{"formula": "W₃MoS₈", "sg": "P6̄m2, #187", "xc": "rVV10", "bulk modulus [GPa]": 59}
{"formula": "LiAuB₂C₂", "sg": "P3̄m1, #164", "xc": "PET-OMat-S (machine-learned potential)", "bulk modulus [GPa]": 91}
{"formula": "GaY₅N₆", "sg": "P6̄m2, #187", "xc": "PET-OMat-S (machine-learned potential)", "bulk modulus [GPa]": 127}
{"formula": "Hg₃Sb", "sg": "Pmm2, #25", "case": "in the unit cell of Ag₃Sb", "xc": "PET-OMat-S (machine-learned potential)", "bulk modulus [GPa]": 153}
{"formula": "SnWS₄", "sg": "Imma, #74", "xc": "MACE-MPA-0 (machine-learned potential)", "bulk modulus [GPa]": 36}
{"formula": "HfMoC₂", "sg": "P4/mmm, #123", "xc": "PET-MAD-S 1.6 (machine-learned potential)", "bulk modulus [GPa]": 267}
{"formula": "Si₃Ge", "sg": "P4̄m2, #115", "xc": "MACE-MPA-0 (machine-learned potential)", "bulk modulus [GPa]": 80}
{"formula": "zinc-blende SiGe", "xc": "PBE", "bulk modulus [GPa]": 74}
{"formula": "TiWAl₆", "sg": "P4/mmm, #123", "xc": "PET-OMAD-S (machine-learned potential)", "bulk modulus [GPa]": 125}
{"formula": "CuAu-ordered InGaP₂", "xc": "PBE", "bulk modulus [GPa]": 67}
{"formula": "SiTeO₄", "sg": "Cmmm, #65", "xc": "PBE", "bulk modulus [GPa]": 190}
{"formula": "B2 MgAu", "sg": "Pm3̄m, #221", "xc": "PBE", "bulk modulus [GPa]": 82}
{"formula": "Mo₃C₂P", "sg": "R32, #155", "xc": "PET-OMat-S (machine-learned potential)", "bulk modulus [GPa]": 283}
{"formula": "Sc₂GaAlO₆", "sg": "P6̄m2, #187", "xc": "PBEsol", "bulk modulus [GPa]": 201}
{"formula": "Hg₇S₆Se", "sg": "R3m, #160", "xc": "Stillinger-Weber (force field)", "bulk modulus [GPa]": 66}
{"formula": "Co (cobalt)", "sg": "Fm3̄m, #225", "xc": "PBE", "bulk modulus [GPa]": 225, "experiment": "bulk modulus = 182 GPa (300 K)"}
{"formula": "wurtzite magnesium telluride", "xc": "SevenNet-0+D3(BJ) (machine-learned potential)", "bulk modulus [GPa]": 35}
{"formula": "CdMnTe₂", "sg": "P4/mmm, #123", "xc": "SevenNet-l3i5 (machine-learned potential)", "remark": "not the ground state", "bulk modulus [GPa]": 51, "experiment": "Cd0.5Mn0.5Te (alloy, zincblende, F-43m): bulk modulus = 40 GPa (ultrasonic)"}
{"formula": "CrMn3Ge4", "sg": "R3", "xc": "PET-OMat-S (machine-learned potential)", "bulk modulus [GPa]": 120}
{"formula": "BeCd₂HgSe₄", "sg": "Pmm2, #25", "xc": "PBEsol", "bulk modulus [GPa]": 56}
{"formula": "InGaAlP₃", "sg": "P6₃mc, #186", "xc": "PBEsol", "bulk modulus [GPa]": 78}
{"formula": "TiCrC₂", "sg": "P4/mmm, #123", "xc": "PET-OMat-S (machine-learned potential)", "bulk modulus [GPa]": 218}
{"formula": "Y₃In₂N₅", "sg": "R3̄m, #166", "xc": "PET-OMat-S (machine-learned potential)", "bulk modulus [GPa]": 152}
{"formula": "Cu₂NiSn", "sg": "Pmmn, #59", "xc": "SevenNet-0 (machine-learned potential)", "bulk modulus [GPa]": 132}